tetragonal Ti2Ag intermetallic (#139), (100)-oriented surface, 4.4 Å thick by BEEF-vdW (remark: doubtful: it includes the strain energy of another functional's geometry) -> surface energy 1.78 J/m²
BaCuO2 (P3121), (10-10) surface, 16.3 Å film by PBEsol -> density of states within about 0.2 eV of the Fermi level 0.586 states/eV per atom
monoclinic W2S3Te (#10), two-dimensional crystal, 1 layer thick by TASK (remark: doubtful) -> electron affinity 2.88 eV
rhombohedral silver manganese selenide AgMnSe2 (#160) by optPBE-vdW (remark: not the ground state; doubtful: it includes the strain energy of another functional's geometry) -> energy of formation -0.25 eV per atom
monoclinic Al2B4SbAs5 (#8) by BEEF-vdW (remark: doubtful: it includes the strain energy of another functional's geometry) -> energy of formation 0.13 eV per atom
monoclinic scandium silver fluoride ScAgF4 (#14), (010)-oriented surface, 5.2 Å thick by PBEsol -> mean distance to the nearest neighbour 2.024 Å, distance between the film's outermost nuclei 4.038 Å, shortest distance between two atoms 1.951 Å
monoclinic TaPtS2Se2 (#8), two-dimensional crystal, 1 layer thick by HSE06+D3(BJ) -> calculated band gap 0.00 eV
15R-zinc monosulfide, (11-20)-oriented surface, 5.7 Å thick by PBEsol -> surface energy 0.54 J/m²
Sn2Zr3Se8 (C2/m), (110) surface, 20.0 Å film by r2SCAN-L -> ionization potential 5.27 eV
Ti2NbIn (Fm-3m), Zr substituting for Ti, 1 in 16 by HSE12s -> density of states within about 0.4 eV of the Fermi level 0.748 states/eV per atom
MoReS3Se (Pmm2) by r2SCAN+D3(BJ) -> lattice constant a 3.175 Å, lattice constant b 12.45 Å, lattice constant c 5.550 Å
HfVO4 (Pmmm), (100) surface, 7.7 Å film by HSE06 -> largest spin moment on one atom 0.928 μB
orthorhombic tungsten titanium oxide WTi3O8 (#71), neutral V(Ti) center (site 2 of 2), 36-site supercell by PBEsol -> density of states within about 0.4 eV of the Fermi level 0.363 states/eV per atom, net spin moment of the cell 0.000 μB, largest spin moment on one atom 0.000 μB
rhombohedral CoPt3Ni3 intermetallic (#160), (11-20)-oriented surface, 6.6 Å thick by PBEsol -> density of states within about 0.2 eV of the Fermi level 1.498 states/eV per atom, spin polarisation near the Fermi level -52.91 %, largest spin moment on one atom 2.039 μB
La2Cu2Ga (P4/mbm) by r2SCAN+SOC -> density of states within about 0.4 eV of the Fermi level 0.680 states/eV per atom
orthorhombic cerium silicide Ce2Si7 (#65), (110)-oriented surface, 5.7 Å thick by PBEsol -> calculated band gap 0.00 eV
Mg5Cu4Zn (P4/mmm) by PBEsol -> lowest optical phonon at the zone centre (negative if imaginary) 69.91 cm⁻¹
monoclinic Be4SbAsN6 (#8) by PBEsol -> volume 9.2 Å³ per atom
pyroxene-type BiGaO3 by HSE06 -> calculated smallest direct gap 3.176 eV
orthorhombic vanadium silicide V5Si (#65), (100)-oriented surface, 8.1 Å thick by r2SCAN -> mean distance to the nearest neighbour 2.481 Å, distance between the film's outermost nuclei 6.207 Å, shortest distance between two atoms 2.459 Å
monoclinic Ta10W intermetallic (#12) by PET-OMat-S (machine-learned potential) -> lowest optical phonon at the zone centre (negative if imaginary) 81.32 cm⁻¹
monoclinic Y5Ga3 intermetallic (#12), neutral V(Y) center (site 3 of 4), 32-site supercell, μ_Y at the Y-rich limit by LDA (remark: doubtful: it includes the strain energy of another functional's geometry) -> defect formation energy 2.94 eV
orthorhombic InGaS2Se (#36) by PET-OMAD-S+D3(BJ) (machine-learned potential) -> shear modulus (Hill average) 18.59 GPa, Young's modulus (Hill average) 47.55 GPa, Poisson's ratio (Hill average) 0.279
trigonal CaTlSbCl6 (#149), (11-20)-oriented surface, 7.0 Å thick by HSE06 -> surface energy 0.13 J/m²
cubic potassium vanadium chloride KVCl6 (#216), (110)-oriented surface, 10.2 Å thick by r2SCAN -> ionization potential 7.57 eV
kesterite Cu2ZnGeS4 (I-4) by r2SCANh -> calculated widest gap near the Fermi level 1.819 eV, calculated gap between filled and empty levels 1.819 eV [measured: band gap = 2.07 eV (300 K, optical transmission)]
monoclinic Bi2STeCl2 (#8) by MS-PBEl -> calculated band gap 1.20 eV
Pt5Ag6 intermetallic, thin (100)-oriented layer, ~9 Å thick ({211} of the parent cubic lattice), outermost Pt replaced by Ni by PBEsol+DMFT -> calculated band gap 0.00 eV
trigonal WMoSi2C4 (#156), (11-20)-oriented surface, 6.2 Å thick by r2SCAN -> mean distance to the nearest neighbour 1.873 Å, distance between the film's outermost nuclei 5.119 Å, shortest distance between two atoms 1.764 Å
trigonal Pb2CdSe2Te (#164) by HSE06 -> volume 28.7 Å³ per atom
monoclinic strontium scandium zirconium oxide Sr2ScZrO6 (#14), neutral Sr(Sc) center, supercell size: 40 atoms, reference: pure elements by HSE06 (remark: doubtful: it includes the strain energy of another functional's geometry) -> defect formation energy 6.91 eV
monoclinic ZnCdGaNO2 (#4) by HSE06 -> energy of formation -1.06 eV per atom